First-principles data

r2SCAN meta-GGA run on Pr2AuP3 (Pnma) finished: volume = 22.4 Å³ per atom [measured: volume = 21.60 Å³/atom (diffraction)]
r2SCAN meta-GGA run on Sr2Ir3O9 (I23) finished: volume = 13.8 Å³ per atom
r2SCAN meta-GGA run on In3Ga4Ge2 (P-62m) finished: volume = 21.2 Å³ per atom
r2SCAN meta-GGA run on Ta4PtC2 (Cmcm) finished: volume = 14.0 Å³ per atom
r2SCAN+rVV10 run on Rb2LiRuCl6 (P-3m1) finished: volume = 24.4 Å³ per atom
r2SCAN meta-GGA run on Sr2GaSi2 (C2/m) finished: volume = 25.6 Å³ per atom
r2SCAN meta-GGA run on Au6ZnAl (I4/mmm) finished: volume = 16.6 Å³ per atom
r2SCAN meta-GGA run on Mg3Cu (Pnma) finished: volume = 19.4 Å³ per atom
r2SCAN meta-GGA run on Li4ZrIrO6 (C2) finished: volume = 9.5 Å³ per atom
r2SCAN+rVV10 run on KNaIrBr6 (P312) finished: volume = 31.8 Å³ per atom
r2SCAN+rVV10 run on Sn5PSe4 (I4/mmm) finished: volume = 25.6 Å³ per atom
r2SCAN meta-GGA run on La2Ni3RuGe4 (P-4m2) finished: volume = 17.4 Å³ per atom
r2SCAN+rVV10 run on NiN2S2 (C2/m) finished: volume = 18.0 Å³ per atom
r2SCAN+rVV10 run on CsLaZnSe3 (Cmcm) finished: volume = 32.2 Å³ per atom
r2SCAN+rVV10 run on CsK2TcBr8 (P2/m) finished: volume = 31.8 Å³ per atom
r2SCAN meta-GGA run on La3Mg2Pt2AuIn (Amm2) finished: volume = 24.2 Å³ per atom